DFT results

According to DFT (PBEsol), B20 cobalt monogermanide [No. 198] has a theoretical band-gap energy of 0.00 eV. Measurements on it find a band gap of 0 eV (metallic, no gap).
At the HSE06@PBE level, the (10-10) surface of wurtzite ZnSe [P63mc] (13.8 Å film) shows a theoretical band-gap energy of 2.63 eV. Measurements on bulk ZnSe (wurtzite, P63mc) find a band gap of 2.8 eV (300 K, direct).
According to optB86b-vdW, a sheet of WMoO6 [Pm] (1 layer) has a theoretical band-gap energy of 1.19 eV.
At the r2SCAN meta-GGA level, a film with its surfaces parallel to the (111) planes of CuNi₃ (~8 Å thick, outermost Cu replaced by Pt) shows a theoretical band-gap energy of 0.00 eV.
At the HSE06@PBE level, the (110) surface plane of ordered Sn₀.₅Si₀.₅O₂ [No. 141] (4.6 Å slab) shows a theoretical band-gap energy of 3.24 eV.
According to PBE+D3(BJ), HfZrSnSe₆ [No. 149] has a theoretical band-gap energy of 0.00 eV.
At the HSE06 hybrid DFT level, zinc blende boron monophosphide [No. 216] shows a theoretical band-gap energy of 2.00 eV. In the lab, it shows a band gap of 2.0 eV (zinc blende).
At the HSE06@PBE level, LiMgF₃ [No. 63] shows a theoretical band-gap energy of 9.58 eV.
According to DFT-LDA, the (0001) surface plane of hcp metallic lithium [No. 194] (15.0 Å slab) has a theoretical band-gap energy of 0.00 eV. In experiments on bulk Li (bcc, Im-3m), the band gap is 0 eV (a metal, no gap).
At the HSE06@PBE level, the (101̄0) surface plane of ordered Ge₀.₇₅Si₀.₂₅ [No. 186] (H-terminated 6.8 Å slab) shows a theoretical band-gap energy of 1.74 eV.
At the HSEsol level, the (100) surface plane of NaZnP [No. 129] (8.0 Å slab) shows a theoretical band-gap energy of 1.38 eV.
At the HSE06@PBE level, ordered In₀.₄Ga₀.₆As [No. 5] shows a theoretical band-gap energy of 0.78 eV. Measurements on In0.4Ga0.6As (alloy, F-43m) find a band gap of 0.9 eV (polycrystal, direct, n-type, extrapolated to 0 K, optical absorption).
According to DFT-LDA, SbI3Cl3F5 [P1] has a theoretical band-gap energy of 1.28 eV.
According to HSE06 hybrid DFT, the (100) surface plane of Rh2O3(II)-type aluminium oxide (14.2 Å slab) has a theoretical band-gap energy of 5.67 eV. Measurements on bulk Al2O3 (α, R-3c) find a band gap of 8.8 eV (direct).
According to DFT (PBE), the (112̄0) surface plane of HfSiC₂ [No. 160] (9.9 Å slab) has a theoretical band-gap energy of 0.78 eV.
According to PBE0@PBE, ZnSiN₂ (zinc silicon nitride) [No. 156] has a theoretical band-gap energy of 2.77 eV.
According to B3LYP, Pb4Hf2TiSnO12 [Imm2] has a theoretical band-gap energy of 3.94 eV.
According to DFT (PBE), SnGe4C5 [F222] has a theoretical band-gap energy of 1.46 eV.
At the HSE06@PBE level, the (010) surface plane of ordered Hf₀.₅Zr₀.₅O₂ [No. 11] (5.4 Å slab) shows a theoretical band-gap energy of 4.92 eV.
According to HSE06 hybrid DFT, ordered ZnTe₀.₅S₀.₅ [No. 115] has a theoretical band-gap energy of 1.95 eV. In experiments on ZnTe0.5S0.5 (alloy), the band gap is 2.36 eV.
At the r2SCAN meta-GGA level, the (001) surface plane of Sr₂CuO₃ (distrontium copper trioxide) [No. 71] (19.0 Å slab) shows a theoretical band-gap energy of 0.00 eV. Experimentally, bulk Sr2CuO3 (single-chain cuprate, Immm) has a band gap of 1.5 eV.
At the DFT-LDA level, the (111) surface of L12 PtFe3 [Pm-3m] (6.5 Å film) shows a theoretical band-gap energy of 0.00 eV.
At the HSE06 hybrid DFT level, a sheet of As2Se3 [C2/m] (3 layers) shows a theoretical band-gap energy of 1.15 eV. Experiment gives bulk As2Se3 (amorphous) an optical gap of 1.8 eV (approximate).
At the HSEsol level, the (112̄0) surface plane of ordered In₀.₅Al₀.₅As₀.₅Sb₀.₅ [No. 156] (13.0 Å slab) shows a theoretical band-gap energy of 1.39 eV.